DFT results

compound  space group  system  theory  remark  result  experimental value
cadmium(II) bromide  I-42d  -  r2SCAN+rVV10  -  net magnetic moment μ 0.0 μ_B/atom  -
(102) RaPd2P2 surface  P4/nmm  -  r²SCAN  -  work function φ 4.0 eV  -
tetragonal LiYO2  I41/amd  -  r²SCAN  -  mean atomic volume 13 A^3/atom  LiYO2 (P21/c): volume 12.87 Å³/atom (diffraction)
ScMg2Al20  Amm2  H_i defect  r²SCAN  -  binding energy for single-H insertion -0.22 eV; ΔV on adding one H atom 1.5 Å3; net cell magnetic moment change ΔM for one added H atom 0.00 μ_B  -
ScMn4Al8  I4/mmm  -  r²SCAN  -  net magnetic moment μ 0.0 μ_B/atom  -
calcium selenate  I41/a  -  r²SCAN  -  mean atomic volume 12 A^3/atom  -
ZnPtV2O8  C2/m  -  r²SCAN  -  mean atomic volume 12 A^3/atom  -
K2CdSiO4  I-4  -  HSE06  -  calculated band gap 4.4 eV  -
Pd/Ir/Ru(0001)  -  -  RPBE with the computational hydrogen electrode  -  ORR overpotential η_ORR 0.573 V  -
ilmenite-type NaNbO3  R-3  -  evGW0 from r2SCAN  -  minimum direct band gap (evGW0) 6.66 eV  NaNbO3 (Pbcm): smallest direct gap 4.45 eV (295 K, spectroscopic ellipsometry)
Gd2CF  R-3m  -  r²SCAN  the magnetic order is undecided  largest atomic magnetic moment 7.00 μ_B; saturation magnetic polarisation J_s 2.51 T; unsigned degree of spin polarisation at E_F 22 %; ferromagnetic stabilization energy relative to the lowest competing magnetic order 4 meV per magnetic atom  -
KZrSe2  R-3m  -  GGA-PBE  -  calculated band gap 0.0 eV  -
ZrBrCl  P-3m1  -  HSE06  -  calculated lowest direct bandgap 1.95 eV  -
AmFeC2  Amm2  -  r²SCAN  -  E_f -0.1 eV per atom  -
ordered Ga0.5Al0.5Se  R3m  -  HSE06+D3  -  calculated band gap 1.7 eV  -
Si with 3 added C and 2 added N (configuration 622329)  -  -  r²SCAN  -  ΔE vs. initial structure -2.01 eV  -
CsBaSb  Pnma  -  r2SCAN+rVV10  -  mean atomic volume 47 A^3/atom  -
technetium dioxide  P42/mnm  -  HSE06  -  calculated lowest direct bandgap 1.10 eV  -
Bi2Si6O15  P63/m  -  r²SCAN  -  E_f -2.6 eV per atom  -
BaNi2Si2  I4/mmm  -  GGA-PBE  -  E_f -0.5 eV per atom  -
Nb3V2Si3  P63/mcm  -  PBEsol, harmonic  -  minimum PBEsol ω_opt at Γ (< 0 if imaginary) 13 cm^-1; highest Γ-point phonon frequency without LO-TO splitting (PBEsol) 416 cm^-1; minimum phonon wavenumber over wave vectors that double the unit cell (DFT-PBEsol, negative when imaginary) -37 cm^-1; largest imaginary phonon frequency from PBEsol (shown as negative, 0 if none) -37 cm^-1; highest phonon frequency calculated with PBEsol 424 cm^-1  -
K6CdO4  P63mc  -  r²SCAN  -  mean atomic volume 20 A^3/atom  -
Zn3In2Se6  R3  -  r2SCAN+rVV10  -  net magnetic moment μ 0.0 μ_B/atom  -
KSbF6  R-3  -  HSE06  -  calculated lowest direct bandgap 7.67 eV  -
NaPb3  Pm-3m  -  r2SCAN+rVV10  -  mean atomic volume 29 A^3/atom  volume 28.93 Å³/atom (diffraction)
K4Na5Lu9O18  P31m  -  r²SCAN  -  E_f -3.0 eV per atom  -
disodium tungstate  Fddd  element: Na, temperature: 600, vacancies: 2  PET-MAD corrected by r2SCAN, by classical dynamics  -  log₁₀ of the sodium self-diffusion coefficient (or its upper limit) from molecular dynamics with a DFT-corrected interatomic potential at 600 K with 2% of Na sites vacant -6.22 cm²/s; log Na-ion conductivity (or upper bound) at 600 K with 2% Na vacancies -1.08 log₁₀ of S/cm; activation energy of sodium self-diffusion with 2% vacancies on the sodium sublattice from molecular dynamics with a DFT-corrected interatomic potential 0.18 eV  -
CsYZn2Se4  C2/m  -  r2SCAN+rVV10  -  net magnetic moment μ 0.0 μ_B/atom  -
Cu2Al4Te7  C2  -  r²SCAN  -  net magnetic moment μ 0.0 μ_B/atom  -
TbZrNi2Bi2  P-4m2  -  r²SCAN  -  mean atomic volume 21 A^3/atom  -
Sr2AlSbO6  Fm-3m  -  HSE06  -  calculated band gap 4.1 eV  -
rock-salt strontium sulphide  -  -  HSE06  -  calculated band gap 3.5 eV  band gap 4.1 eV